We ran RPBE//rev-vdW-DF2 on the reaction Co(acac)3(g) + 1/2 H2(g) + 2 SiH4(g) → CoSi2(s) + 2 CH2CO(g) + 5 C2H4(g) + CO(g) + 3 H2O(g) (acac: acetylacetonate) (remark: this method missed its lab check, putting depositions too far uphill) and found that its electronic reaction energy is 2.35 eV, its reaction free energy with each gas at 1 bar (200 °C) is -3.67 eV, its reaction free energy with each gas at 1 bar (300 °C) is -4.91 eV and its reaction free energy with each gas at 1 bar (400 °C) is -6.13 eV. We ran r²SCAN on the tetragonal polymorph of Hf0.5Zr0.5O2 (P42/nmc) with 12.5% of its cation sites taken by Ga and 12.5% by Ta (no applied stress, one SQS realization with cell contents Hf12Zr12Ga4Ta4O64) (remark: not checked against measurements; the tetragonal cell has distorted in this method) and found that its shortest edge of the pseudocubic cell is 5.030 Å, its middle edge of the pseudocubic cell is 5.037 Å and its longest edge of the pseudocubic cell is 5.305 Å. When the aqueous-phase oxidation of GeH2(SiH3)-SiH3 (a model cluster for SiGe) with Cl2 at the Ge-Si bond (3 additional explicit water molecules, 1 M etchant, single-step oxidation) is calculated with ωB97M-V/C-PCM//B3LYP-D4 (remark: this method missed its lab check), the Gibbs energy of the reactant complex relative to the separated reactants (25 °C) is 38.2 kJ/mol, the Gibbs energy of the transition state relative to the separated reactants (Ge-Cl forms, Si-Cl forms, Ge-Si breaks and Cl-Cl breaks, 25 °C) is 112.1 kJ/mol and the Gibbs energy of the product complex relative to the separated reactants (25 °C) is -316.8 kJ/mol. When a Ga atom (neighbours O at 1.87, 1.89 and 1.89 Å; nearest metal Ga at 2.72 Å; 1.98 Å from the defect) with the most spin in its sphere at an O vacancy holding one H (charge 0; as H on metal; the missing O was bonded to 3 Ga; nearest metals Ga at 1.7 Å, Ga at 2.0 Å, Ga at 2.1 Å, Ga at 3.4 Å and Ga at 3.6 Å) in amorphous mixed oxide of indium, gallium and zinc in the atomic proportions 1:3:2 is calculated with r²SCAN (remark: a learned potential made the glass; this form is never the stable one in HSE06), the net s spin on the atom (in its PAW sphere) is 0.091 electrons, the net p spin on the atom (in its PAW sphere) is 0.096 electrons and the net d spin on the atom (in its PAW sphere) is 0.012 electrons. When the removal of one surface atom as WO2(g) on W(110) + 4.7 O/nm² (adsorbed on the bare surface) (lateral cell area of 0.85 nm²) is calculated with rev-vdW-DF2//r2SCAN+rVV10 (remark: not checked against measurements; an upper bound), the removal energy (at the easiest site found, with any ligands taken from the surface) is 9.73 eV. When gaseous Mo(allyl)3⁺ (singlet, cation of: tris(allyl)molybdenum) is calculated with ωB97X-D3(BJ) (remark: a ground state's spin is unsure), the Hirshfeld charge on the Mo atom is 0.64 e, the least positive Hirshfeld charge on one allyl ligand is 0.06 e and the most positive Hirshfeld charge on one allyl ligand is 0.17 e. When O-site N (N_O) in anatase titanium(IV) oxide (charge -1, atom: O with 3 Ti at 1.89 to 2.12 Å, 4.0 Å from the defect) is calculated with PBEsol ΔSCF on r2SCAN geometries (remark: such values missed their lab check), the core-level O 1s binding-energy shift (relative to the perfect crystal) is -0.19 eV. When an O atom (bonded to 3 In at 2.07 to 2.09 Å) in In2O3 with an amorphous structure (melt-quench model no. 2, without defects) is calculated with HSE06 on r2SCAN geometries (remark: such values missed their lab check; a learned potential made the glass), the quadrupole coupling C_Q of ¹⁷O is 4.28 MHz. We ran r2SCAN with HSE06 band edges on Mg-site Ce (Ce_Mg) in magnesium monoxide (remark: a further charge may be stable; not checked against measurements) and found that its highest stable charge is 2 e. When a Ga atom (neighbours O at 1.83, 1.84 and 1.87 Å; H at 1.64 Å; nearest metal Ga at 3.18 Å; 1.64 Å from the defect) at an O vacancy holding one H (charge +1; as H on metal; the missing O was bonded to 2 In and 2 Ga; nearest metals Ga at 1.8 Å, Ga at 2.1 Å, In at 2.5 Å, In at 2.5 Å and Zn at 3.2 Å) in amorphous mixed oxide of indium, gallium and zinc in the atomic proportions 4:2:3 is calculated with HSE06 on r2SCAN geometries (remark: such values missed their lab check; a learned potential made the glass), the quadrupole coupling C_Q of ⁷¹Ga is 22.6 MHz and the field-gradient asymmetry η is 0.46. We ran ωB97M-V//ωB97X-D3(BJ) on the gas-phase oxidative addition RhCl(CO) + CH4 → RhH(CH3)Cl(CO) (remark: this method missed its lab check on transition metals' reaction enthalpies) and found that its reaction enthalpy at 298 K is -35.5 kJ/mol, its Gibbs energy of reaction at 100 °C and 1 bar is 11.9 kJ/mol, its Gibbs energy of reaction at 200 °C and 1 bar is 24.3 kJ/mol, its Gibbs energy of reaction at 300 °C and 1 bar is 36.5 kJ/mol and its Gibbs energy of reaction at 400 °C and 1 bar is 48.5 kJ/mol. We ran r²SCAN on lead on a copper site at a coherent twin boundary (CTB) on (111) in copper (Fm-3m) (remark: not checked against measurements) and found that its segregation energy (on the site nearest the fault plane, negative if bound) is -0.059 eV. We ran PBEsol on wz-GaN with a cation-site In concentration of 16.7% ((0001) monodomain film, in-plane biaxial strain -3%, a single quasi-random Ga40In8N48 configuration) (remark: not checked against measurements) and found that its elastic constant C11 is 356 GPa, its elastic constant C12 is 164 GPa, its elastic constant C13 is 108 GPa, its elastic constant C33 is 405 GPa and its elastic constant C44 is 75 GPa. When the band of the antisymmetric N-H stretch of weakly hydrogen-bonded NH2 bonded to Si (one mode per cell) at the reacting site after the step N-H* + SiMe3Cl → N-SiMe3* + HCl on β-Si3N4(0001) with 6.0 NH2/nm² and 6.0 NH/nm² (lateral cell size 1.5 nm²) is calculated with PBEsol (remark: not checked against measurements; the product may have lower forms; rough, from few k-points), the infrared intensity (per cell, summed over both in-plane directions) is 140 km/mol. We ran r²SCAN on BiReO4 (Cmcm) (axes a < c < b) and found that its lattice constant a is 3.834 Å, its lattice constant b is 15.000 Å and its lattice constant c is 5.544 Å. In experiments on it, a = 3.839, b = 14.914, c = 5.534 Å (diffraction, on the paper's own axes). We ran PBEsol on wurtzite AlN with La on 16.7% of the cation sites ((0001) film at +3% biaxial strain, one quasi-random Al40La8N48 cell) (remark: not checked against measurements) and found that its lattice constant a is 3.348 Å and its lattice constant c is 5.069 Å. When an O atom (bonded to 1 In and 2 Ga; 3.05 Å from the defect) at an O vacancy (charge 0; the missing O was bonded to 2 In, 1 Ga and 1 Zn; nearest metals In at 1.6 Å, In at 2.0 Å, Zn at 2.5 Å, Ga at 2.8 Å and Zn at 3.6 Å) in amorphous mixed oxide of indium, gallium and zinc in the atomic proportions 5:1:3 is calculated with r²SCAN (remark: not checked against measurements; a learned potential made the glass; with the core hole its sign may differ), the initial-state O 1s binding-energy shift (relative to its element's mean in the defect-free film) is 0.73 eV and the initial-state O 1s binding-energy shift (relative to the same atom without the defect) is 0.15 eV. When C14 Laves phase YRe2 (after r2SCAN structural relaxation) is calculated with LAK + Boltzmann transport with a constant mean free path (remark: the same calculation in r2SCAN missed its lab check; the mean Hall coefficient's sign depends on the scattering that is assumed), the ordinary weak-field Hall coefficient at 295 K (negative if electron-like) (field along a) is -2.47 ×10⁻¹⁰ m³/C, the ordinary weak-field Hall coefficient at 295 K (negative if electron-like) (field along c) is 1.09 ×10⁻¹⁰ m³/C and the ordinary weak-field Hall coefficient at 295 K (negative if electron-like) (averaged over directions) is -1.28 ×10⁻¹⁰ m³/C. When bis(ethylcyclopentadienyl)ruthenium adsorbed on a full inhibitor layer of pivalic acid (bound by tBuCOOH → C5H9O2* + ½ H2; 3.9 per nm²) on bare TiN(100) (1.78 nm² cell) is calculated with r2SCAN+rVV10 (remark: its electronic state is in doubt; the reference layer relaxed to a lower form), the shortest distance from the molecule's H to an inhibitor's H is 2.20 Å, the height of the precursor's Ru above the undisturbed layer's top heavy atom is 4.1 Å and the net Bader charge of the adsorbed molecule is 0.00 e. When loss of one F atom from adsorbed Al(CH3)ClF to the surface, forming Al(CH3)Cl* and F*, on Al-terminated Al3Ti(110) is calculated with harmonic transition-state theory on RPBE//rev-vdW-DF2, the log10 of the forward rate constant in s⁻¹ (200 °C) is 7.2, the log10 of the forward rate constant in s⁻¹ (300 °C) is 8.2, the log10 of the forward rate constant in s⁻¹ (400 °C) is 8.9, the log10 of the backward rate constant in s⁻¹ (300 °C, per site at unit coverages) is 11.2 and the log10 of the reaction probability per collision from the gas (300 °C) is -0.5. When NbCl5 on a suspended single layer of MoS2 (non-dissociative adsorption, θ = 0.72 nm⁻²) is calculated with r2SCAN+rVV10, the shortest nonbonded distance from adsorbate Nb to surface S is 3.82 Å and the largest change in Nb-Cl bond length on adsorption is 0.044 Å. We ran scalar-relativistic PBE0 on an isolated pair of neutral Be and Sb atoms (lowest electronic state found, relative to the separate atoms) (remark: not checked against measurements) and found that its interaction energy (0.4 Å apart) is 832.3 eV, its interaction energy (0.45 Å apart) is 619.0 eV, its interaction energy (0.5 Å apart) is 471.9 eV, its interaction energy (0.6 Å apart) is 280.0 eV, its interaction energy (0.7 Å apart) is 168.5 eV and its interaction energy (0.8 Å apart) is 104.1 eV. We ran scalar-relativistic LDA on a neutral La atom interacting with a second neutral La atom in vacuum (lowest-energy state found, zero impact parameter, as a function of c.m. collision energy) (remark: not checked against measurements) and found that its distance of closest approach (at 1 eV) is 2.051 Å, its distance of closest approach (at 3 eV) is 1.983 Å, its distance of closest approach (at 10 eV) is 1.829 Å, its distance of closest approach (at 30 eV) is 1.610 Å, its distance of closest approach (at 100 eV) is 1.313 Å and its distance of closest approach (at 300 eV) is 1.015 Å. When the reaction O-[C6H11]* + MoCl5 → O-MoCl4* + [C6H11]Cl at a full inhibitor layer of 3-hexyne (bound by hexyne + H* → C6H11*; 2.5 per nm²) on a-HfO2 with a surface OH coverage of 6.7 per nm² (lateral cell area: 1.19 nm²) is calculated with r2SCAN+rVV10 (remark: not checked against measurements; an unconfirmed saddle; one patch of a glass that a learned potential made), the transition-state energy (relative to the separated reactants) is 0.54 eV. We ran DD-PBE0 on one F atom replacing one O atom in amorphous In-Ga-Zn oxide (In:Ga:Zn atomic ratio 3:1:2) (on a threefold-coordinated O site with In neighbors at 2.03, 2.05 and 2.08 Å in the pristine host) (remark: a learned potential made the glass; not checked against measurements; one site in one model) and found that its reaction energy of filling the O vacancy (negative if favourable) (from ½F2, charge 0 when empty and +1 when filled, Fermi level at the conduction band minimum) is -3.94 eV and its reaction energy of filling the O vacancy (negative if favourable) (from ½F2, charge +2 when empty and +1 when filled, Fermi level at the conduction band minimum) is -5.64 eV. When the reaction SiH3* + H* → SiH4(g) (recombinative desorption) at an adatom and the nearest rest atom (N-SiH3 and Ga-H) on otherwise H-passivated GaN(0001) slab with the 2×2 N-adatom structure (1.05 nm² slab cell) is calculated with HSE06-D3(BJ)//r2SCAN+rVV10 (remark: not checked against measurements), the reaction energy (to the separated products) is 3.70 eV, the reaction energy (to the adsorbed products, before desorption) is 3.09 eV and the desorption energy of the gaseous product is 0.61 eV. We ran PBEsol on rescaled r2SCAN geometries on a free-standing 0.9 nm thick (0001) film of Pd2Si (P-62m) (5 atomic layers, both faces Pd/Si-terminated and cut 1.75 Å above the next Pd/Si layer) (remark: not checked against measurements) and found that its excess energy over the bulk crystal (0 K, surplus atoms referred to diamond Si) is 0.306 eV/atom and its excess energy per nominal surface area (0 K, surplus atoms referred to diamond Si) is 1.57 J/m². When gaseous W(CO)4(N2) (name: tetracarbonyl(dinitrogen)tungsten) is calculated with ωB97M-V//ωB97X-D3(BJ) (remark: not checked against measurements; far from the other functionals), the vertical ionization energy is 7.86 eV and the adiabatic ionization energy is 7.70 eV. When perovskite strontium cerium oxide is calculated with PBEsol, the static permittivity (at 0 K) is 26.4. When the reaction Cl(g) → Cl(surface) on Cl adsorbed on clean RuAl(110), coverage 16.0 nm⁻² (lateral cell area of 1.00 nm²) is calculated with rev-vdW-DF2//r2SCAN+rVV10 (remark: r2SCAN+rVV10 missed its lab check; a rebuilt layer, which a real surface needn't reach; r2SCAN+rVV10's magnetism here may be an artefact), the mean reaction energy (from zero up to this coverage) is -3.14 eV. When gaseous InH2(NH3) (name: amminedihydridoindium) is calculated with ωB97X-D3(BJ), the Hirshfeld charge on the In atom is 0.12 e, the Hirshfeld charge on each lone H on the central In is -0.17 e, the Hirshfeld charge on the ammine ligand is 0.23 e, the Hirshfeld spin population on the In atom is 0.79, the Hirshfeld spin population on each lone H on the central In is 0.09 and the Hirshfeld spin population on the ammine ligand is 0.04. We ran harmonic transition-state theory on optB88-vdW//rev-vdW-DF2 on the reaction NH* → H* + N* on N-terminated ε-TaN(10-11) (remark: the same calculation in rev-vdW-DF2 missed its lab check on barriers) and found that its log10 of the forward rate constant in s⁻¹ (200 °C) is -3.0, its log10 of the forward rate constant in s⁻¹ (300 °C) is -0.2, its log10 of the forward rate constant in s⁻¹ (400 °C) is 1.8 and its log10 of the backward rate constant in s⁻¹ (300 °C, per site at unit coverages) is -1.5.